crystal	symmetry	case	functional	volume [Å³/atom]	measured
B2 CuPd	Pm-3m	-	PET-OMAD-S (machine-learned potential)	13.0	volume = 13.34 Å³/atom (diffraction)
tetragonal CuYP<sub>2</sub>	I-4m2	-	LDA	16.7	CuYP2 (Cmme): volume = 17.13 Å³/atom (diffraction)
trigonal TeS<sub>2</sub>	P-3m1	(0001) in-plane biaxial strain of -1.5%	rev-vdW-DF2	24.0	-
cubic AgRuMgSi	F-43m	-	PBEsol	14.3	-
monoclinic Cu<sub>2</sub>GeS<sub>2</sub>Te	Cm	-	MACE-MPA-0 (machine-learned potential)	21.5	-
TaRuCo	P63/mmc	-3% uniaxial strain along [0001]	PBEsol	13.2	-
trigonal LaLiTe<sub>2</sub>	P3m1	-	PET-OMat-S (machine-learned potential)	35.0	-
HP-Bi<sub>2</sub>O<sub>3</sub>	P31c	(10-10) in-plane biaxial strain of -1.6%	CHGNet 0.3.0 (machine-learned potential)	16.5	unstrained Bi2O3 (P-421c): volume = 16.88 Å³/atom (diffraction)
orthorhombic PdRb<sub>2</sub>Te<sub>2</sub>	Immm	-	PET-OMat-S (machine-learned potential)	36.3	-
tetragonal InZn<sub>2</sub>AgSe<sub>4</sub>	I-42m	-	HSE06	25.6	-
tetragonal ScBiO<sub>2</sub>S	P4mm	-	LDA	17.1	-
rhombohedral GaB	R3m	-	r2SCAN+SOC	12.0	-
monoclinic CdBeSe<sub>2</sub>	Cm	(010) in-plane biaxial strain of -0.75%	PBEsol	21.6	-
InAl3P2As2	R3m	+2% biaxial strain in the (0001) plane	PBEsol	23.5	-
trigonal Zn<sub>2</sub>MgS<sub>3</sub>	P3m1	-	r2SCAN	20.6	-
rhombohedral Ga<sub>2</sub>In<sub>3</sub>As<sub>4</sub>Sb	R3m	-	BEEF-vdW	29.2	-